First-principles data

beta-brass (CuZn) (Pm-3m) by DFT-PBEsol → DOS within ~0.2 eV of EF 0.254 states/eV per atom, mean Fermi speed 12.75 10⁵ m/s
ordered WSi1.5Ge0.5 (Amm2) by DFT-PBE (remark: doubtful) → DOS within ~0.2 eV of EF 0.126 states/eV per atom
IrRhAl2 (P4/mmm), (110) face, 4.2 Å thick film by DFT-PBEsol → theoretical band-gap energy 0.00 eV
CuPt-ordered GaP0.5As0.5, (11-20) face, 6.0 Å thick film by HSE06@PBE → theoretical band-gap energy 1.00 eV; vs observed: bulk GaP0.5As0.5 (alloy, F-43m): band gap = 2.05 eV
HfWO4 (Cmmm), (100) face, 10.1 Å thick film by DFT-PBEsol → surface energy σ 1.16 J m-2
rhombohedral indium(II) selenide, nanosheet, layer number N = 1 by HSE06@PBE → electron affinity 4.11 eV; vs observed: InSe (layered, R3m): electron affinity = 4.45 eV (few layers)
W2MoS3Se3 (Cm) by optB86b-vdW (remark: doubtful: it includes the strain energy of another functional's geometry) → formation energy per atom -0.79 eV/atom
antimony(III) sulfide (Sb2S3) (C2/m), nanosheet, number of layers: 2 by HSE06@PBE → ionization potential 6.27 eV
WSSe (P3m1), P replacing Se (P_Se) (site 1 of 4), on 1 of 12 sublattice sites by r²SCAN+rVV10+SOC (remark: doubtful: it includes the strain energy of another functional's geometry) → substitution energy 1.22 eV
CoAg3 (Pm-3m) by DFT-PBEsol (remark: not the ground state) → total magnetic moment per atom 0.34 Bohr magnetons per atom
Ca2N (R-3m), (11-20) surface, 3.6 Å film by DFT (LDA) → workfunction 1.84 eV; vs observed: Ca2N (R-3m): work function = 2.6 eV (photoemission)
Na4SeSO8 (F222), Cl replacing O (Cl_O) (4-fold site), on 1 of 16 sublattice sites by DFT-r2SCAN → substitution energy 1.61 eV